HSE06+D3(BJ) predicts that ZnTe in Pnma has a mean atomic volume of 27.3 Å3/atom. Experimentally, ZnTe (F-43m) has a volume of 28.08 Å³/atom (diffraction).
HSE06 predicts that Ti3NbRu3Co in P4mm has a net magnetization of 0.24 μ_B/atom.
PET-OMat-S (machine-learned potential) gives AgNi2InSb in P3m1 a G_VRH of 39.49 GPa, a polycrystalline Young's modulus (Hill) of 104.9 GPa, a C11 of 159.7 GPa, a C12 of 92.89 GPa, a C13 of 65.16 GPa and a C33 of 152.7 GPa.
HSE06 predicts that LaGeBi2 in P4/mmm (remark: doubtful) has a density of states N(E) averaged over approximately EF ± 0.2 eV of 0.464 states/eV per atom and a mean Fermi speed of 8.210 10⁵ m/s.
optB88-vdW predicts that BaTiH4 in R-3m has a mean atomic volume of 11.8 Å3/atom.
PBEsol+SOC predicts that CuAs2O6 in P-1 (-2.4% uniaxial strain along [010]) has a net magnetization of 0.11 μ_B/atom.
HSE06 gives Hf4Fe4Au2Rh2AlIn3 in Fmm2 a computed electronic band gap of 0.00 eV.
r2SCAN gives Ir8Ni3 in C2/m (-0.75% uniaxial strain along [001]) an a-axis length of 8.458 Å, a unit-cell parameter b of 3.749 Å, a c lattice constant of 9.550 Å, a volumetric mass density of 19.41 g/cm3, an average nearest-neighbour interatomic distance of 2.635 Å and a shortest Ni–neighbor distance in the first coordination shell of 2.626 Å.